First-principles data

ZrTiCoNiGe2 in Pm by r²SCAN+rVV10 => volume 14.5 Å3/atom
IrPdSi2 in P21/m by PET-OMat-S (machine-learned potential) => volume 14.9 Å3/atom
ScSn2Ge in Cmcm, No. 63 by PBEsol => volume 22.3 Å3/atom
CsNa2H3 in Immm, No. 71 by SevenNet-l3i5 (machine-learned potential) => volume 20.5 Å3/atom
Ra4Mg4SbP3H4 in P3m1, No. 156 by PET-MAD-S 1.6 (machine-learned potential) => volume 24.6 Å3/atom
PbSe2 (lead diselenide) in I4/mcm, No. 140 by r²SCAN+rVV10 => volume 26.8 Å3/atom
BaW3Se3 in P6_3/m, No. 176 by optPBE-vdW => volume 23.2 Å3/atom
Ba4ZrTa2RuO12 in R-3m, No. 166 by PBEsol => volume 14.3 Å3/atom
Ti2TaMoAl8 in Pm, No. 6 by EAM (force field) (remark: doubtful: it relaxed to a cell whose proportions differ from the given one's by over 8%) => volume 17.1 Å3/atom
NaCdP in F-43m by HSE06 => volume 21.7 Å3/atom
Pb2SnSe3 in C2/m, No. 12 by HSE06 => volume 28.6 Å3/atom
Ba8Ca in I4/mmm, No. 139 by PBEsol => volume 56.5 Å3/atom
FePd3 in I4/mmm by MEAM (force field) => volume 14.2 Å3/atom
ThSi2 (thorium disilicide) in P6/mmm, No. 191 by SevenNet-0 (machine-learned potential) => volume 20.5 Å3/atom; vs lab value: volume 20.38 Å³/atom (diffraction)
Zr4Pd2Bi5Sb in Fmm2 by PBEsol => volume 23.2 Å3/atom
Ag3AsSe4 in Pmn21 by PBEsol => volume 24.2 Å3/atom